Computed values

## O7ScSi2Y in C2, monoclinic, neutral Si monovacancy, 33-atom host supercell
r2SCANh results
remark: doubtful: the run may have ended in a false, metastable or unconverged electronic or spin state
calculated largest energy gap near the Fermi level: 2.939 eV
calculated ε(lowest unoccupied) − ε(highest occupied): 1.721 eV
total spin magnetic moment of the cell: 4 Bohr magnetons
max. atomic spin moment ms: 1.354 Bohr magnetons

## K2O3Sn2 in R-3m, rhombohedral
DFT (PBEsol) results
atomic volume: 21.3 Å³ per atom
measured: volume = 21.28 Å³/atom (diffraction)

## Pd5PtGe3 in Amm2
PET-OMAD-S (machine-learned potential) results
enthalpy of formation: -0.55 eV atom⁻¹

## chalcopyrite CuGaSe2 in I-42d
DFT-LDA results
lattice parameter a: 5.524 angstrom
lattice constant c: 11.00 angstrom
crystallographic density Dx: 5.764 g/cm^3
mean nearest-neighbour distance: 2.373 angstrom
min. internuclear distance: 2.357 angstrom
measured: a = 5.607, c = 10.99 Å (chalcopyrite), density = 5.56 g/cm³ (chalcopyrite)

## WIr3O8 in R-3, N substituting for O (next to 3 Ir), 12.5% N
r2SCAN meta-GGA results
near-Fermi-level density of states (DOS, window half-width ≈ 0.4 eV): 0.175 states/eV per atom

## NbSSe in Pm, monoclinic, neutral Se on the S site (site 2 of 2), 36-atom host supercell
r2SCAN+D3(BJ) results
average nearest-neighbor outward relaxation at the defect site: 0.029 angstrom
maximum atomic displacement in the host lattice: 0.039 angstrom

## Ga3AsSb2 in Imm2
r2SCAN meta-GGA results
remark: doubtful: it includes the strain energy of another functional's geometry
enthalpy of formation: -0.28 eV atom⁻¹

## high quartz (O2Si)
SCAN results
remark: doubtful: it includes the strain energy of another functional's geometry
enthalpy of formation: -3.08 eV atom⁻¹
measured: O2Si (cristobalite): formation enthalpy = -3.142 eV/atom (298 K)

## In5Sb4Bi in Imm2, (100) surface, 7.0 Å film
DFT (PBEsol) results
remark: doubtful: the gap is so narrow that the bands may be crossed or inverted
calculated smallest direct gap: 0.255 eV

## Br3I3K2S in R3m, rhombohedral
DFT (PBEsol) results
lattice parameter a: 7.575 angstrom
lattice constant c: 18.21 angstrom
crystallographic density Dx: 4.022 g/cm^3
mean nearest-neighbour distance: 2.824 angstrom
average nearest-neighbor distance around K (CN = 12): 3.766 angstrom

## MgNiO2 in R-3m, (11-20) surface, 4.5 Å film
DFT (PBEsol) results
mean nearest-neighbour distance: 1.981 angstrom
z_max − z_min of the slab's atomic positions: 2.893 angstrom
min. internuclear distance: 1.926 angstrom

## GeSiO4 in P21, (001) surface, 14.1 Å film
DFT-LDA results
VBM depth below vacuum: 8.08 eV